Calculated properties

Task: estimate the DFT-r2SCAN result for MgGa2SnN4 (space group Pmm2).
Answer: CBM effective mass 0.14 m_e

Task: estimate the DFT (LDA) result for CoPtAl6 (space group P-6m2).
Answer: electronic density of states near the Fermi level (within about 0.2 eV) 0.346 states/eV per atom

Task: estimate the DFT-r2SCAN result for Cs2HI (space group P4/mbm).
Answer: volume 43 A^3/atom

Q: What does DFT-PBEsol give for Mn2FeCoC4 (space group I-4) (uniaxial [001] strain of -3.6%, laterally clamped) (remark: doubtful)?
A: The strain energy is 13.76 meV/atom.

Q: What does DFT-r2SCAN give for SrMg2Hg2 (space group I4/mmm)?
A: The volume is 26 A^3/atom.

Task: estimate the HSE06+D3(BJ) result for NbPt2Se3Te3 (space group P3m1) (remark: doubtful: it includes the strain energy of another functional's geometry).
Answer: formation energy per atom -0.5 eV atom⁻¹

Task: estimate the WC result for NiSi (nickel monosilicide) (space group Pmmn).
Answer: electronic density of states near the Fermi level (within about 0.2 eV) 0.279 states/eV per atom and average band velocity magnitude at E_F 5.868 10⁵ m/s

Task: estimate the DFT-PBEsol result for PuCo3 (space group R-3m) (+1% biaxial strain in the (0001) plane) (remark: doubtful).
Answer: volume 13 A^3/atom

Q: What does vdW-DF2 give for Zr8In4Al3Ga (space group I4/mmm)?
A: The calculated energy gap is 0.0 eV.

Q: What does DFT-r2SCAN give for CuC2N3 (copper(I) dicyanamide) (space group Pnma) (-1% isotropic strain within the (001) plane)?
A: The lattice constant a is 15.21 Å, the b-axis lattice constant is 3.444 Å, the lattice parameter c is 6.160 Å, the ρ_calc is 2.669 g/cm^3, the average distance from each atom to its closest neighbor is 1.295 Å and the minimum distance from Cu to its nearest neighbors is 1.804 Å.

Q: What does DFT-HSE06 give for TiZrO4 (space group C2/m) (on the lattice of TiWO4)?
A: The calculated energy gap is 4.8 eV.
In the lab, unstrained TiZrO4 (alloy, Pbcn) shows a band gap of 3.65 eV (diffuse reflectance at room temperature).

Task: estimate the GLLB-SC result for CdPbCl6 (space group R-3) (remark: doubtful).
Answer: reciprocal of the direction-averaged inverse hole effective mass 2.162 m_e

Q: What does DFT-HSE06 give for BaPbCl4 (space group P4/mmm)?
A: The volume is 31 A^3/atom.

Task: estimate the DFT-r2SCAN result for YZn2Ga2 (space group I4/mmm).
Answer: electronic density of states near the Fermi level (within about 0.2 eV) 0.221 states/eV per atom

Q: What does DFT-PBEsol give for Y2PdMn3Sn4 (space group P-4m2)?
A: The formation energy per atom is -0.2 eV atom⁻¹.

Q: What does DFT-r2SCAN give for MgCo2Pd9 (space group I4/mmm)?
A: The magnetic moment per atom is 0.5 μ_B/atom.